Calculated properties

formula, space group, case, functional, remark, result, experiment
Na2BaSrAs2, P-4m2, -, r2SCAN meta-GGA, -, reciprocal of the direction-averaged inverse hole effective mass 1.170 mₑ, -
W2V2Ge3Si5, P4mm, -, HSE06 hybrid DFT, -, DOS within ~0.4 eV of EF 0.256 states/eV per atom, -
Sc2CoAg, P4/mmm, -, GGA-PBEsol, -, DOS within ~0.2 eV of EF 0.721 states/eV per atom; mean magnitude of the group velocity on the Fermi surface 3.893 10⁵ m/s; electron spin polarization in an energy window around EF 1.21 %; maximum local spin moment 0.522 Bohr magnetons, -
Rh3Sn, Pm-3m, on the lattice of Ni3Sn, TPSS, -, DOS within ~0.2 eV of EF 0.742 states/eV per atom; mean magnitude of the group velocity on the Fermi surface 4.249 10⁵ m/s, -
BaPdSn2, R-3m, -, DFT-LDA, -, frequency of the lowest Γ-point optical mode (negative values denote imaginary frequencies) 80.94 cm⁻¹, -
chalcopyrite magnesium silicon phosphide, -, -, r2SCAN meta-GGA, -, mean atomic volume 21 Å³ per atom, volume = 20.65 Å³/atom (diffraction)
Cu7In, Fm-3m, -, HSE06 hybrid DFT, -, DOS within ~0.2 eV of EF 0.161 states/eV per atom, -
Na2PbI4, Cmmm, "+2.4% biaxial strain in (001), no Poisson relaxation", r2SCAN meta-GGA, -, frequency of the lowest Γ-point optical mode (negative values denote imaginary frequencies) 33.25 cm⁻¹; ε∞ (isotropic average) 3.814; mean long-wavelength refractive index 1.953, -
SnSi3, Pmmn, "(010) biaxial strain, ε = -2.25%", GGA-PBEsol, -, total energy per atom referenced to zero strain 12.03 meV per atom; mean in-plane stress (negative in compression) -3.467 GPa, -
TaNbWRu, P4mm, -, HSE06 hybrid DFT, -, mean atomic volume 16 Å³ per atom, -
LaInS2, P63/mmc, -, r2SCAN meta-GGA, -, reciprocal of the direction-averaged inverse hole effective mass 0.406 mₑ, -
Heusler ZrPd2In, -, -, revTPSS, -, mean atomic volume 18 Å³ per atom, -
Co2Pt2CuAl, P4mm, -, MACE-MPA-0 (machine-learned potential), -, mean atomic volume 13 Å³ per atom, -
Zr2TiS3H3I3, Cm, -, RPA@r²SCAN, -, E_f -1.1 eV atom⁻¹, -
Li2AgSO4F, P-42m, -, HSE06 hybrid DFT, -, computed VBM–CBM gap 3.9 eV, -
LaAgOSe, P4/nmm, +2% strain applied along the [001] axis, r²SCAN+D3(BJ)-ATM, -, frequency of the lowest Γ-point optical mode (negative values denote imaginary frequencies) 40.41 cm⁻¹; ε∞ (isotropic average) 6.711; mean long-wavelength refractive index 2.591, -
Hf3TeSe, Cmcm, -, optB88-vdW, -, DOS within ~0.4 eV of EF 0.469 states/eV per atom, -
Mg3Mn2HgS6, P3m1, -, PET-OMat-S (machine-learned potential), not the ground state, incompressibility 56 GPa, -
Hf4ZrRh, P4/mmm, -, HISS, -, computed VBM–CBM gap 0.0 eV, -
ZnIn2GeO6, R-3, -, vdW-DF, -, average electron effective mass 0.20 mₑ, -
BaSrSn2Te4, P2/m, -, r2SCAN meta-GGA, -, average Te-site bond length (6 nearest neighbors) 3.332 Å, -
CdInPTe, R3m, -, GGA-PBEsol, -, mean atomic volume 29 Å³ per atom, -
YSc2Ga3N6, P-3m1, -, WC, -, average electron effective mass 0.27 mₑ, -
CsCl-type PdCu, -, -, r2SCAN meta-GGA, -, Poisson's ratio (Hill) 0.368, -
Rb3YCl6, R-3, -, HSE06 hybrid DFT, -, frequency of the lowest Γ-point optical mode (negative values denote imaginary frequencies) 47.18 cm⁻¹, -
Sc4MoWN8, F222, -, HSE06 hybrid DFT, -, mass density 5.295 g/cm^3; average nearest-neighbour interatomic distance 1.925 Å; cell parameter a 6.247 Å; lattice parameter b 9.966 Å; c-axis length 11.52 Å; mean separation ⟨d⟩ between tungsten and its 4 closest neighbors 1.847 Å, -
KAgO2, C2/m, -, PBEsol+D3, doubtful: it relaxed to a cell whose proportions differ from the given one's by over 8%, E_f -0.8 eV atom⁻¹, -
magnesium indium sulfide (MgIn2S4), P-42m, at the lattice parameters of MgIn2Se4, HSE06 hybrid DFT, without LO-TO splitting, maximum zone-center phonon frequency (no LO-TO splitting) 301 cm⁻¹, -
TiTaInC, P-6m2, -, PET-OMAD-S (machine-learned potential), -, incompressibility 146 GPa, -
Ta2NbRu, P4/mmm, "-2.25% biaxial strain in (100), no Poisson relaxation", r2SCAN meta-GGA, -, frequency of the lowest Γ-point optical mode (negative values denote imaginary frequencies) 130.1 cm⁻¹, -
Ga3Al4P6Sb, R3m, -, GFN1-xTB (tight binding), -, mean atomic volume 22 Å³ per atom, -
B19 NbPt, -, -, HSE06 hybrid DFT, -, mean atomic volume 16 Å³ per atom, -